r2SCAN meta-GGA run on BrCl5HgInTl [P1] finished: bulk modulus B = 17 GPa
SevenNet-0+D3(BJ) (machine-learned potential) run on PtS3SeSn [Cm] finished: bulk modulus B = 34 GPa
MACE-MPA-0 (machine-learned potential) run on ordered SrIn1.5Ga0.5O4 [R-3m] finished: bulk modulus B = 112 GPa
HSE06 hybrid DFT run on Sr5Ga2Bi [I4/mcm] finished: bulk modulus B = 25 GPa
HSE06 hybrid DFT run on Cu3S5Sc3Se [P31m] finished: bulk modulus B = 81 GPa
HISS run on BiCCaLa2 [P4/mmm] finished: bulk modulus B = 63 GPa
PET-MAD-S 1.6+D3(BJ) (machine-learned potential) run on CsClF [I4/mmm] finished: bulk modulus B = 22 GPa
PET-OMat-S (machine-learned potential) run on AgAl2Co [Fm-3m] finished: bulk modulus B = 129 GPa
PET-OMat-S (machine-learned potential) run on ordered In3Te1.5Se0.5S2 [P1] finished: bulk modulus B = 36 GPa
HSE06 hybrid DFT run on KTe4Y [P4/nbm] finished: bulk modulus B = 28 GPa
DFT-LDA run on ZrMnZn2Cu2 [Imm2] finished: bulk modulus B = 150 GPa
DFT (PBEsol) run on ordered ZnSe0.25S0.75 [Cm] finished: bulk modulus B = 75 GPa
PET-OMat-S (machine-learned potential) run on AlNb2PtW4 [Pm] finished: bulk modulus B = 229 GPa
DFT (PBEsol) run on AgAsIn2Te2 [I-4m2] (remark: doubtful: it relaxed to a cell whose proportions differ from the given one's by over 8%) finished: bulk modulus B = 48 GPa
HSE06 hybrid DFT run on C2Sc3Y3 [C2] finished: bulk modulus B = 64 GPa
HSE06 hybrid DFT run on antiperovskite AlCTi3 finished: bulk modulus B = 171 GPa [lab value: bulk modulus 140.4 GPa (powder)]
rVV10 run on CuNb2Se6 [C2/m] finished: bulk modulus B = 40 GPa
MACE-MPA-0 (machine-learned potential) run on Fe2Ir8Ru [C2/m] (remark: not the ground state) finished: bulk modulus B = 349 GPa
DFT (PBEsol) run on ZnSiO3 (zinc metasilicate) [Pnma] finished: bulk modulus B = 262 GPa [lab value: ZnSiO3 (high-pressure P21/c clinopyroxene): bulk modulus 68 GPa (K0 of high-pressure phase)]
DFT (PBEsol) run on MnMoV2 [F-43m] finished: bulk modulus B = 249 GPa
HISS run on Ga4Pt3Sr [P4/mmm] finished: bulk modulus B = 106 GPa
Stillinger-Weber (force field) run on HgZnSe2 [Pna21] finished: bulk modulus B = 58 GPa
HSE06 hybrid DFT run on Al10CoCuW4 [P4/mmm] finished: bulk modulus B = 166 GPa
DFT (PBEsol) run on Fe2Sn13 [P-1] finished: bulk modulus B = 60 GPa